Calculated properties

In the lab, Mg0.5Zn0.5O (alloy) shows a band gap of 4.5 eV (film, metastable solid solution). DFT-LDA gives MgZnO2 [Pmmn] (-1.5% biaxial strain in the (100) plane) a theoretical bandgap energy of 2.83 eV.

In the lab, Al0.5Ga1.5O3 (alloy, monoclinic beta, C2/m) shows a band gap of 5.15 eV (film, XPS energy loss onset). r2SCAN meta-GGA gives Ga$_3$AlO$_6$ [R-3] a theoretical bandgap energy of 3.77 eV.

DFT-LDA predicts that Cs2SnBr3ClI2 [Fmm2] has a theoretical bandgap energy of 0.30 eV.

HSE06 hybrid DFT predicts that Au3SiF7 [Cm] has a theoretical bandgap energy of 1.87 eV.

SCAN+rVV10 gives ZrTiSe$_2$S$_2$ [P2/m] (remark: doubtful: the gap is so narrow that the bands may be crossed or inverted) a theoretical bandgap energy of 0.05 eV.

DD-PBE0 gives KNa$_2$VO$_4$ [I-42m] (at 7.5 GPa) a theoretical bandgap energy of 7.56 eV.

GW (G0W0 from r2SCAN) gives GaAlSe$_3$ [Cc] (on the lattice of GaAlS3) a theoretical bandgap energy of 2.54 eV.

HSE06 hybrid DFT predicts that NiMoO$_3$ [R-3] (+1% biaxial strain in the (0001) plane) (remark: doubtful: the run may have ended in a false, metastable or unconverged electronic or spin state) has a theoretical bandgap energy of 0.00 eV.